Calculated properties

Formula & Space group & Case & Method & Remark & Result & lab value \\
\hline
BaNaCuO2 & C2/c, No. 15 & - & PBE & - & atomic volume 18.1 Å3/atom & - \\
NaPd3 (100) surface & I4/mmm, No. 139 & d_slab = 3.9 Å & PET-OMat-S (machine-learned potential) & - & specific surface energy 0.65 J/m² & - \\
Nb4C3 & R-3m & - & r2SCAN & - & density of states within about 0.2 eV of the Fermi energy 0.377 states/eV per atom & - \\
cubic perovskite lanthanum aluminum oxide & - & - & r2SCAN & - & unit-cell parameter a 3.784 angstrom; ρ 6.557 g/cm³; average nearest-neighbour interatomic distance 2.049 angstrom; average distance from La to its 12 nearest neighbors 2.675 angstrom & a = 3.791 Å (cubic perovskite); LaAlO3 (rhombohedral perovskite, R-3c): density = 6.51 g/cm³ \\
Fe2SeTe (11-20) surface & P-6m2, No. 187 & d_slab = 6.0 Å & WC & - & density of states within about 0.2 eV of the Fermi energy 0.966 states/eV per atom; spin polarization near the Fermi level -5.67 %; maximum site-projected spin moment 2.641 μ_B & - \\
In3Ga3AsSb5 & Cm, No. 8 & - & PET-OMat-S (machine-learned potential) & - & atomic volume 32.0 Å3/atom & - \\
Sb2Se2Te & R-3m, No. 166 & lead-on-antimony substitution, 1 in every 14 substituted & PBE+D3(BJ) & - & unit-cell parameter a 4.107 angstrom; c 28.75 angstrom; average distance from the dopant site to its 6 nearest neighbors 3.102 angstrom; atomic volume change ΔΩ/Ω_0 0.413 % & - \\
R8 germanium (10-10) surface & - & 6.5-Å-thick slab passivated with hydrogen & r2SCAN & - & ionization energy 5.01 eV & - \\
Ba2LaRuO6 & R-3, No. 148 & - & PBEsol & - & atomic volume 15.4 Å3/atom & Ba2LaRuO6 (P-1): volume = 15.59 Å³/atom (diffraction) \\
orthorhombic platinum monosilicide (010) surface & Pnma, No. 62 & d_slab = 5.4 Å & LDA & - & density of states within about 0.4 eV of the Fermi energy 0.424 states/eV per atom & - \\
aluminium monoxycarbide (Al2CO) & P-6m2, No. 187 & - & PBEsol & - & atomic volume 10.5 Å3/atom & - \\
Hf2ZrSe6 & C2/m, No. 12 & nanosheet, number of layers: 2 & rev-vdW-DF2 & - & ionization energy 5.76 eV & - \\
Hf4TiSnSi2O16 & P-4m2 & - & PBEsol+U & - & hole eff. mass (directional harmonic avg.) 7.749 m_0 & - \\
NaCl-type silver monochloride (001) surface & - & d_slab = 21.8 Å & PBEsol & - & average nearest-neighbour interatomic distance 2.706 angstrom; extent of the slab's atomic coordinates along the surface normal 19.24 angstrom; shortest interatomic distance 2.668 angstrom & - \\
Cd2MgZnS3Te & Pm, No. 6 & neutral cadmium antisite on the zinc site, 32-site supercell & PBE0@PBE & - & calculated largest spacing between adjacent energy levels near the Fermi level 2.593 eV; calculated energy gap between occupied and unoccupied states 2.593 eV & - \\
InAlAsSb & R3m, No. 160 & - & PBEsol & - & calculated bandgap energy 0.00 eV & - \\
Sn2SiGeO8 & Immm, No. 71 & - & PBEsol & - & hole eff. mass (directional harmonic avg.) 1.342 m_0; polycrystalline shear modulus in the Voigt-Reuss-Hill approximation 114.5 GPa; Hill Young's modulus E_H 293.6 GPa; ω_max(Γ) of the simulation cell 800.4 cm⁻¹; energy of mixing ΔE_mix (reference states: SnGeO4 and SnSiO4, both in space group Cmmm) 2.640 meV/atom; VRH Poisson's ratio 0.282 & - \\
La3AgSiS7 & P63 & - & r2SCAN & - & ΔE_f -1.88 eV/atom & - \\
WGeSi & - & thin (110)-oriented layer, approximately 9 Å thick, with C on the outermost Ge sites & PBE & - & average nearest-neighbour interatomic distance 2.207 angstrom; thickness between the outermost atoms 7.340 angstrom; separation between a replacement atom and the closest atom in the rest of the thin film 1.874 angstrom & - \\
palladium diselenide (PdSe2) & Pbca, No. 61 & neutral missing selenium atom, 24-site supercell & LDA & - & density of states within about 0.4 eV of the Fermi energy 0.586 states/eV per atom & - \\
PbHgTe2 & P3m1, No. 156 & nanosheet, layer count 1 & rev-vdW-DF2 & - & hole eff. mass (directional harmonic avg.) 0.093 m_0 & - \\
metallic silver (Ag) & - & (001) surface plane, d_slab = 8.1 Å & PBEsol & - & work function φ 4.34 eV & work function = 4.64 eV (fcc, single crystal, (001) face) \\
cristobalite-type boron orthophosphate & I-4, No. 82 & neutral missing phosphorus atom, 30-site supercell & r2SCAN & - & calculated largest spacing between adjacent energy levels near the Fermi level 5.723 eV; calculated energy gap between occupied and unoccupied states 1.071 eV & - \\
TaWMoP3 & P3m1, No. 156 & neutral missing tungsten atom, 24-atom simulation cell, with respect to the elemental phases & PBEsol & - & ΔE_f 2.19 eV & - \\
polar orthorhombic hafnium dioxide & Pca21, No. 29 & zirconium-on-hafnium substitution, 25% Zr substitution & PBE & - & calculated largest spacing between adjacent energy levels near the Fermi level 4.113 eV; calculated energy gap between occupied and unoccupied states 4.113 eV & undoped HfO2 (phase not stated): band gap = 5.8 eV (approximate value) \\
GeSiO4 (010) surface & Cmmm, No. 65 & d_slab = 9.2 Å & PBEsol & - & electron affinity 5.63 eV & - \\
cupric selenide (CuSe) & P4/nmm, No. 129 & nanosheet, layer count 1 & revPBE+D3(BJ) & - & calculated bandgap energy 0.00 eV & - \\
FeSi-type manganese silicide (001) surface & - & d_slab = 6.8 Å & SevenNet-0 (machine-learned potential) & - & specific surface energy 1.84 J/m² & - \\
HgSiN2 (11-20) surface & P3m1, No. 156 & d_slab = 6.3 Å & PBE & doubtful: the cells may differ in a second way, such as a distortion that only some of them made, so their differences needn't come from the stated change & specific surface energy -0.40 J/m² & - \\
W3MoS4Se4 & Pmm2, No. 25 & - & HSE06 & doubtful: the step to a band edge, which was taken from another method's bands, may not hold here & calculated largest spacing between adjacent energy levels near the Fermi level 1.383 eV; calculated energy gap between occupied and unoccupied states 1.383 eV & - \\
beta-lithium metagallate & - & - & MACE-MPA-0 (machine-learned potential) & - & ΔE_f -2.17 eV/atom & - \\
PbCdSeTe (11-20) surface & R3m, No. 160 & d_slab = 8.5 Å & PET-OMat-S (machine-learned potential) & - & specific surface energy 0.12 J/m² & - \\